Calculated properties

HSEsol run on Sc4Au6CuPd (space group I4mm, #107) finished: calculated band gap = 0.00 eV
DFT-LDA run on AlInGa2As3Sb (space group Amm2, #38) finished: volume = 25.0 Å³/atom
r2SCAN+rVV10 run on Ta2Mo2C3 (space group R3m, #160) finished: volume = 11.7 Å³/atom
r2SCAN+rVV10 run on PbBr3 (space group C2/m, #12) finished: volume = 33.2 Å³/atom
HSE run on GaAl3P3As (space group Amm2, #38) finished: energy of formation = -0.65 eV/atom
r²SCAN run on Co3NiTe8 (space group R-3) finished: density = 8.286 g/cm³, mean distance to the nearest neighbour = 2.590 Å, lattice constant a = 8.949 Å, lattice constant c = 10.89 Å, mean distance from Ni to its 6 nearest neighbours = 2.642 Å, mean distance from Co to its 6 nearest neighbours = 2.589 Å
SevenNet-0 (machine-learned potential) run on AlHfNbO6 (space group P-31c) (remark: without LO-TO splitting) finished: top optical phonon = 751 cm-1
optB86b-vdW run on ordered InP0.5Sb0.5 (space group C2/m, #12) finished: energy of formation = 0.00 eV/atom
HSE06+D3(BJ) run on Sb3ScSe2S2Te2 (space group Cm, #8) finished: calculated smallest direct gap = 1.222 eV
BEEF-vdW run on Na2La4Ta2S11O (space group P1, #1) (remark: doubtful: it includes the strain energy of another functional's geometry) finished: energy of formation = -1.82 eV/atom
GGA-PBEsol run on TiZnIn2 (space group P4/mmm, #123) finished: phonon-limited resistivity at 300 K = 9.9 μΩ cm
HSE run on RbK2Br3 (space group P-3m1, #164) finished: density = 2.877 g/cm³, mean distance to the nearest neighbour = 3.368 Å, lattice constant a = 4.787 Å, lattice constant c = 11.73 Å, mean distance from the Br site to its 6 nearest neighbours = 3.386 Å
SevenNet-l3i5 (machine-learned potential) run on Cu2ZnGeSeS3 (space group Cm, #8) finished: volume = 19.9 Å³/atom
r2SCAN+rVV10 run on CoPt3 (space group Pm-3m, #221) finished: volume = 14.3 Å³/atom; vs expt.: volume = 14.06 Å³/atom (diffraction)
rVV10 run on SnCl2 (space group C2/m, #12), (100) plane strained biaxially by +1.2% finished: volume = 27.8 Å³/atom; vs expt.: unstrained SnCl2 (Pnma): volume = 26.49 Å³/atom (diffraction)
HSE03 run on Ag3Zn2Al (space group Cmmm, #65) finished: calculated band gap = 0.00 eV
rev-vdW-DF2 run on ScRh2PtB (space group P4/mmm, #123) finished: bulk modulus = 208 GPa
GGA-PBEsol run on InAl2PAs2 (space group P3m1), +2% uniaxial strain along [0001] finished: energy relative to the unstrained cell = 3.464 meV/atom, uniaxial stress, positive in tension = 2.364 GPa
MACE-MPA-0+D3(BJ) (machine-learned potential) run on Ba3Sn2O7 (space group Cmmm, #65), (001) plane strained biaxially by +2% finished: energy relative to the unstrained cell = 5.897 meV/atom, mean in-plane stress, positive in tension = 2.704 GPa
r²SCAN run on Cu2Ga2Se3Te (space group C2, #5), shear strain of +2.4% between the [100] and [010] directions (remark: without LO-TO splitting) finished: top optical phonon = 240 cm-1
vdW-DF-cx run on AgI3 (space group R-3m, #166) (remark: doubtful: it relaxed to a cell whose proportions differ from the given one's by over 8%; without LO-TO splitting) finished: top optical phonon = 133 cm-1
r²SCAN run on Zr2BiSb (space group R3m, #160), under uniaxial strain of -0.75% in the [0001] direction finished: calculated band gap = 0.00 eV
DFT-LDA run on Na2SnGeCl6 (space group R3) finished: mean electron mass = 0.83 m_e
DFT-LDA run on RhAl3S6 (space group R-3, #148), under uniaxial strain of -0.8% in the [0001] direction finished: volume = 16.9 Å³/atom
MACE-MPA-0 (machine-learned potential) run on Sc3GaC (space group P6_3/mmc, #194) finished: lowest optical phonon at the zone centre (negative if imaginary) = 65.99 cm⁻¹
HSE06+D3 run on LaFBr2 (space group P6_3/mmc, #194), under uniaxial strain of -1.5% in the [11-20] direction finished: lowest optical phonon at the zone centre (negative if imaginary) = 11.34 cm⁻¹
r2SCAN+D3(BJ) run on Hg2I4BrCl (space group P1, #1) finished: highest zone-centre vibration of the computed cell = 305.3 cm⁻¹, energy of mixing from HgI2Cl and HgI2Br in the P1 structure = 1.340 meV/atom
r²SCAN run on Mo2Ge (space group P-3m1) finished: volume = 15.3 Å³/atom
GGA-PBEsol run on WIr2 (space group Cmcm, #63) finished: density of states within about 0.2 eV of the Fermi level = 0.574 states/eV per atom, Drude plasma energy (mean over directions) = 4.421 eV, resistivity times mean free path, ρλ (mean over directions) = 11.93 10⁻¹⁶ Ω m²
SevenNet-l3i5 (machine-learned potential) run on ThOsH6 (space group R-3m, #166) finished: elastic constant C11 = 166.5 GPa, elastic constant C12 = 125.5 GPa, elastic constant C13 = 72.30 GPa, elastic constant C33 = 116.5 GPa, elastic constant C44 = -0.12 GPa
SevenNet-0 (machine-learned potential) run on ScMo5 (space group C2/m), -0.75% biaxial strain in the (001) plane finished: volume = 17.0 Å³/atom
PBEsol+DMFT run on Mg4Mn4Si3Ge (space group I4mm), +1% uniaxial strain along [110] (remark: not the ground state; doubtful: the result may owe much to the strain of another method's geometry) finished: largest lasting moment of a d shell in the paramagnet = 2.475 μB, largest instantaneous moment of a d shell = 2.930 μB